At the GGA-PBEsol level, a (001)-oriented surface of orthorhombic CrB (d_slab = 8.7 Å) (remark: doubtful) shows a work function φ of 4.72 eV. Experiment gives CrB (Cmcm) a work function of 3.03 eV (298 K).
At the GGA-PBEsol level, a (100)-oriented surface of NiCu (C2/m) (d_slab = 16.2 Å) shows a work function φ of 5.16 eV.
According to GGA-PBEsol, the (110) surface of Fe2PtNi (Pmmm) (4.2 Å film) has a work function φ of 5.00 eV.
According to r2SCAN+rVV10, a two-dimensional (2D) nanosheet of Ta2PdSe6 (C2/m) (2-layer slab) has a work function φ of 5.16 eV.
According to GGA-PBEsol, a (100)-oriented surface of Ti3Nb (I4/mmm) (d_slab = 8.0 Å) has a work function φ of 4.11 eV.
According to GGA-PBE, a (110)-oriented surface of B2 FeRh (Pm-3m) (d_slab = 4.3 Å) has a work function φ of 4.70 eV.
At the rVV10 level, a two-dimensional (2D) nanosheet of GeBi2Te4 (R3m) (2-layer slab) (remark: doubtful) shows a work function φ of 4.50 eV.
According to GGA-PBE, a (010)-oriented surface of Ni3Al2Sb2 (Cm) (d_slab = 5.9 Å) has a work function φ of 4.66 eV.
At the GGA-PBE level, the (11-20) surface of Mg2Sb3 (P-3m1) (4.8 Å film) shows a work function φ of 4.49 eV.
At the LDA level, the (010) surface of TiTaAl4 (Amm2) (5.8 Å film) shows a work function φ of 4.51 eV.
At the GGA-PBEsol level, a slab model of the (100) surface of TaZrN (≈8 Å thick, Zr → Al substitution at the outermost Zr sites) shows a work function φ of 4.32 eV.
According to GGA-PBEsol, a (010) film of PdNiSi2 (about 11 Å thick (on the ordered crystal's own axes), with Ge for the outermost Si) has a work function φ of 4.67 eV.
According to GGA-PBEsol, the (11-20) surface of Ti2InC (P63/mmc) (6.2 Å film) has a work function φ of 3.56 eV.
At the GGA-PBEsol level, a (100)-oriented surface of CoNiGeSi (P2_1) (d_slab = 13.7 Å) shows a work function φ of 4.77 eV.
At the r²SCAN level, a (100)-oriented surface of HfPtGe2 (Pmn2_1) (d_slab = 7.6 Å) shows a work function φ of 4.40 eV.
According to LDA, a slab model of the (10-10) surface of PtTe2 (≈14 Å thick, Te → Se substitution at the outermost Te sites) has a work function φ of 5.53 eV.
At the r²SCAN level, a (010)-oriented surface of CaZrSi2 (Amm2) (d_slab = 8.2 Å) shows a work function φ of 3.67 eV.
At the LDA level, the (010) surface of CoNiSi2 (Pmc21) (11.7 Å film) shows a work function φ of 4.49 eV.
At the GGA-PBE level, a Fe-on-Ti substitution (Fe_Ti) in a sheet of TiCl3 (1/8 substitution) shows a work function φ of 5.37 eV.
At the r²SCAN level, a (010)-oriented surface of TiSi (Cmmm) (d_slab = 6.2 Å) shows a work function φ of 3.58 eV.
According to GGA-PBEsol, a neutral Ga vacancy defect (Vac_Ga) in a sheet of GaSe (36-atom host supercell) has a work function φ of 5.64 eV.
At the GGA-PBE level, a (100) film of TiIrSi2 (about 8 Å thick (on the ordered crystal's own axes), with Pt for the outermost Ir) shows a work function φ of 4.41 eV.
At the optB88-vdW level, a sheet of TaSnS3Se (Pm) (1 layer) (remark: doubtful) shows a work function φ of 5.71 eV.
According to WC, a (001)-oriented surface of MnP-type PtSi (d_slab = 6.0 Å) has a work function φ of 4.72 eV. Experimentally, PtSi (Pnma) has a work function of 4.97 eV.
At the r²SCAN level, a (110)-oriented surface of TiWRu2 (P4/mmm) (d_slab = 12.5 Å) shows a work function φ of 4.58 eV.
At the GGA-PBE level, a (100)-oriented surface of Be3Ni (I4/mmm) (d_slab = 7.8 Å) shows a work function φ of 4.57 eV.
At the GGA-PBEsol level, a (110)-oriented surface of KHg2 (Imma) (d_slab = 10.8 Å) shows a work function φ of 2.83 eV.
At the rev-vdW-DF2 level, a two-dimensional (2D) nanosheet of TiMoTe4 (C2/m) (2-layer slab) shows a work function φ of 5.27 eV.
According to rev-vdW-DF2, a two-dimensional (2D) nanosheet of rhombohedral GeSe (3-layer slab) (remark: doubtful) has a work function φ of 5.30 eV. In experiments on GeSe (Pnma), the work function is 5.27 eV (photoemission).
According to MS2, a (110)-oriented surface of Ta (Im-3m) (d_slab = 7.0 Å) has a work function φ of 4.87 eV. In experiments on the (110) surface of Ta (Im-3m), the work function is 4.8 eV (bcc, (110) face).
According to GGA-PBE, a (100)-oriented surface of ZrTiSi2 (Pmn2_1) (d_slab = 5.6 Å) has a work function φ of 3.87 eV.
According to LDA, a (001)-oriented surface of FeSi-type CrSi (d_slab = 11.4 Å) (remark: doubtful) has a work function φ of 4.50 eV. Experimentally, CrSi (P213) has a work function of 3.47 eV (298 K).